DFT results

Q: What does PBEsol+DMFT give for molybdenum diphosphide (P6/mmm)?
A: The calculated band gap is 0.0 eV.
Experiment gives MoP2 (orthorhombic Cmc21) a band gap of 0 eV (metallic, no gap).

Task: estimate the r2SCAN0 result for Cd3BeSeTe3 (P3m1).
Answer: calculated band gap 2.4 eV

Task: estimate the PBEsol+D3(BJ) result for Au4Ag2Cd3 (C2/m) (-0.8% biaxial strain in the (010) plane).
Answer: calculated band gap 0.0 eV

Task: estimate the HSE06+D3 result for W2TiS5Te (Cm) (+1% biaxial strain in the (001) plane, other dimensions held).
Answer: calculated band gap 0.7 eV

Task: estimate the PBEsol+DMFT result for C11b Cr2Al (I4/mmm) (at 4 GPa).
Answer: calculated band gap 0.0 eV

Task: estimate the HSE06 result for Hg2CdTe3 (P-3m1) (on the lattice of Hg2ZnTe3).
Answer: calculated band gap 0.0 eV

Q: What does PBEsol give for NbV4Ir (F-43m) (on the lattice of NbV4Co)?
A: The calculated band gap is 0.0 eV.

Task: estimate the rev-vdW-DF2 result for In2S2Te (R3m) (-0.75% uniaxial strain along [0001]).
Answer: calculated band gap 0.0 eV

Task: estimate the r2SCAN+SOC result for CuInSeS (Cc) (P1 order with 67% unlike pairs).
Answer: calculated band gap 0.2 eV
Experiment gives CuInSeS (alloy, I-42d) a band gap of 1.2 eV.

Task: estimate the DD-r2SCANH result for C14H12O8S4 (P-1) (+1% uniaxial strain along [001]).
Answer: calculated band gap 2.8 eV

Q: What does OFR2 give for Ti3Te4 (R-3m)?
A: The calculated band gap is 0.0 eV.

Q: What does r²SCAN give for WRu (Pm-3m)?
A: The calculated band gap is 0.0 eV.
When WRu (phase not stated) is measured, the band gap is 0 eV (a metal, no gap).

Q: What does HSE06 give for ScPd3 (Pm-3m) (on the lattice of CmPd3)?
A: The calculated band gap is 0.0 eV.

Q: What does TM give for Pb2RuTaO6 (P4/mmm) (at 15 GPa)?
A: The calculated band gap is 0.0 eV.

Task: estimate the non-SCC DFTB+LJ (tight binding) result for C8H10 (Pbca) (-4.5% biaxial strain in the (100) plane).
Answer: calculated band gap 8.1 eV

Task: estimate the M06-SX result for CoAu2Ni3Si6 (P4mm).
Answer: calculated band gap 0.0 eV

Q: What does HSE06 give for CaCoNiSn2 (I-4m2)?
A: The calculated band gap is 0.0 eV.

Task: estimate the HSE06 result for Ba2NiCu3Si2 (P3m1).
Answer: calculated band gap 0.0 eV

Task: estimate the HSE06+D3 result for WCl6 (R-3).
Answer: calculated band gap 2.8 eV

Task: estimate the HSE06 result for ZnSb2SeSCl2 (Cm) (on the lattice of HgSb2SeSCl2).
Answer: calculated band gap 0.9 eV

Q: What does AM05 give for Ti2GaN (P6_3/mmc)?
A: The calculated band gap is 0.0 eV.

Q: What does HSE06+D3 give for AgGaP2Se6 (P-31c) (-0.5% biaxial strain in the (0001) plane)?
A: The calculated band gap is 1.5 eV.
When unstrained AgGaP2Se6 (α, orthorhombic, Pbca) is measured, the band gap is 2.6 eV.

Q: What does LDA give for Cu4Zr2Te5S (Cm) (remark: doubtful: the gap is so narrow that the bands may be crossed or inverted)?
A: The calculated band gap is 0.1 eV.

Q: What does GW (G₀W₀@r2SCAN) give for Sr3CdPtO6 (C2/c) (on the lattice of Sr3CuPtO6)?
A: The calculated band gap is 3.8 eV.